Computed values

## K2TaNbO6 in P4/mmm, at 8 GPa
DFT-PBEsol results
remark: doubtful
m_h* (harmonic average over directions): 1.405 mₑ

## ReC2 in P63/mmc
rSCAN results
formation energy per atom: 1.4 eV/atom

## TiSO5 in Pnma
DFT-PBEsol results
lattice parameter a: 11.11 Å
b lattice parameter: 5.255 Å
lattice constant c: 6.589 Å
ρ: 2.762 g/cm^3
average nearest-neighbor distance ⟨d_NN⟩: 1.561 Å
shortest Ti–neighbor distance in the first coordination shell: 1.787 Å
experiment: a = 10.953, b = 5.152, c = 6.426 Å (298 K, diffraction, on the paper's own axes); TiSO5 (phase not stated): density = 2.96 g/cm³

## WGeO4 in Pnna, -0.5% biaxial strain in the (010) plane
DFT-PBE results
strain energy per atom: 0.488 meV/atom
mean in-plane normal stress in the tension-positive convention: -0.811 GPa

## ScInSiGeO7 in P1, +1.2% biaxial strain in the (001) plane
DFT-PBEsol results
first-shell In bond distance (max.): 2.327 Å
lattice strain perpendicular to the (001) planes: -1.175 %

## Ta3VO10 in Pm
DFT-PBE results
calculated bandgap: 1.1 eV

## MnFe2Co4Ni5 in Pmmm, at 4 GPa
AM05 results
density of electronic states g(E) within roughly 0.4 eV on either side of the Fermi level: 1.073 states/eV per atom
spin polarization near the Fermi level: -14.24 %
highest spin moment of any atom: 2.656 μ_B

## HfZr3O8 in Pmm2, -0.8% uniaxial strain along [010]
MACE-MPA-0 (machine-learned potential) results
strain energy per atom: 0.381 meV/atom
axial stress under uniaxial loading (tensile positive): -1.319 GPa

## InAl3Sb4 in Pmm2, -0.75% biaxial strain in the (100) plane
HSE06@PBE results
calculated bandgap: 1.4 eV

## Sr2TiNbO6 in P4/mmm
revPBE results
density of electronic states g(E) within roughly 0.2 eV on either side of the Fermi level: 0.195 states/eV per atom

## beta-magnesium hydride in Pa-3
DFT-PBE results
E − E_rutile: 31.03 meV/atom

## GeSi5 in Imm2, +1.2% shear strain between [100] and [001]
DFT-PBE results
m_h* (harmonic average over directions): 0.208 mₑ
strain energy per atom: 0.701 meV/atom
shear stress τ: 0.894 GPa